K2Co3(SO4)3(OH)2·2H2O (Cmc21): theory against experiment

Volume: calculated: r2SCAN+U 10.97 Å³/atom | measured: 10.96 Å³/atom (173 K, diffraction)